Calculated properties

NaInZrF6 [P312]; PBEsol; V/N 18.5 Å³/atom
NiO [R-3m]; SevenNet-l3i5 (machine-learned potential); V/N 9.4 Å³/atom [measured: NiO (Fm-3m): volume = 9.12 Å³/atom (diffraction)]
rock-salt AgCl [Fm-3m], -1.6% uniaxial strain along [111]; PET-OMAD-S (machine-learned potential); V/N 20.2 Å³/atom [measured: unstrained AgCl (Fm-3m): volume = 21.33 Å³/atom (diffraction)]
NiLa3O [Pm-3m]; PBEsol; V/N 23.3 Å³/atom
ZnCd3As8 [P-3m1]; r²SCAN; V/N 21.3 Å³/atom
VPd2Cu [P4/mmm]; PBEsol; V/N 13.3 Å³/atom
AuAg3In2 [Pm]; r²SCAN; V/N 19.1 Å³/atom
TiAg [Pmma], +2.4% isotropic strain within the (010) plane; PBEsol; V/N 16.7 Å³/atom [measured: unstrained TiAg (P4/mmm): volume = 17.17 Å³/atom (diffraction)]